compound, space group, system, method, remark, cell volume per atom [Å^3/atom], observed
Hf2CN, P4/mmm, -, DFT (PBEsol), -, 11.8, -
monoclinic iridium pernitride, "P2_1/c, monoclinic", -0.75% biaxial strain in the (100) plane, HSE06 hybrid DFT, -, 9.0, -
orthorhombic CaOS, "Imm2, orthorhombic", -, MS1, -, 18.7, -
cubic NiRuSc2, "Fm-3m, cubic", -, DFT (PBEsol), -, 15.5, -
orthorhombic MnNb15, "Cmmm, orthorhombic", -, GFN1-xTB (tight binding), -, 18.4, -
Se, C2221, +1% uniaxial strain along [100], PET-OMat-S+D3(BJ) (machine-learned potential), doubtful: it relaxed to a cell whose proportions differ from the given one's by over 8%, 27.7, "unstrained Se (P21/c): volume = 28.47 Å³/atom (173 K, diffraction)"
SnV2S6, C2/m, spins alternating (010) planes, rev-vdW-DF2, -, 19.2, -
orthorhombic AlCdF5, "Immm, orthorhombic", -, DFT (PBEsol), -, 13.2, -
trigonal Hf3N6Ta2W, "P3m1, trigonal", +1.5% uniaxial strain along [11-20], PET-MAD-S 1.6 (machine-learned potential), -, 11.0, -
monoclinic Pt3S3SeTe4Ti, "Cm, monoclinic", +1.6% biaxial strain in the (100) plane, rev-vdW-DF2, -, 22.9, -
MgPb4SSe4, I4/m, -, DFT (PBEsol), -, 26.4, -
hexagonal Ba3GaIn2Mg3, "P-62m, hexagonal", +1% biaxial strain in the (11-20) plane, DFT (PBEsol), -, 31.4, -
Y2Se3, P-3m1, -, HSE06 hybrid DFT, -, 26.8, -
trigonal As2Co2Zr, "P-3m1, trigonal", -, r2SCAN meta-GGA, -, 15.6, -
NiAgAu2In2, P3m1, -, PET-OMat-S (machine-learned potential), -, 18.3, -
monoclinic GeO7SnY2, "Cm, monoclinic", -, HSE06 hybrid DFT, -, 14.9, -
VMnCoPt, Pmmm, -, PET-OMat-S (machine-learned potential), -, 12.4, -
triclinic C4H5N3O2, "P1, triclinic", +1.5% uniaxial strain along [100], HSE06+D3, -, 9.6, "unstrained C4H5N3O2 (P1): volume = 9.69 Å³/atom (105 K, diffraction)"
monoclinic BeCd3S2Te2, "Pm, monoclinic", -0.75% biaxial strain in the (001) plane, HSE06 hybrid DFT, -, 26.6, -
orthorhombic SSeSn, "Pccm, orthorhombic", -, PBEsol+D3(BJ), -, 27.4, -
tetragonal Co5Mo3, "P4/mmm, tetragonal", -, PET-OMat-S (machine-learned potential), -, 12.6, -
monoclinic AsCuLiRb, "P2_1/m, monoclinic", +3% biaxial strain in the (001) plane, SevenNet-l3i5 (machine-learned potential), -, 27.0, -
orthorhombic ordered ScAs0.5Sb0.5, "Imma, orthorhombic", -, DFT (PBEsol), -, 22.2, -
hexagonal C2SSbZr4, "P-6m2, hexagonal", -, DFT (PBEsol), -, 16.2, -
monoclinic Al7Co2Nb2Ta, "Cm, monoclinic", -, r2SCAN meta-GGA, -, 14.8, -
orthorhombic Ta2Zn, "Fmmm, orthorhombic", -, MACE-MPA-0 (machine-learned potential), -, 16.8, -
rhombohedral S6Sn2Zr, "R-3, rhombohedral", -, rVV10, -, 23.8, -
orthorhombic Co3Eu2RuSi4, "C222, orthorhombic", +3% uniaxial strain along [010], DFT (PBEsol), -, 15.6, -
tetragonal Hg2MgPb2Se5, "I-4m2, tetragonal", -, DFT (PBEsol), -, 31.8, -
monoclinic Hf2O8Pb2Zr, "C2/m, monoclinic", at 15 GPa, r2SCAN meta-GGA, -, 14.0, -
trigonal Ca2S3Y, "P-3m1, trigonal", -, r2SCAN meta-GGA, -, 22.2, -
monoclinic Ge2NiPt, "Pm, monoclinic", -2.4% biaxial strain in the (100) plane, r2SCAN meta-GGA, -, 14.6, -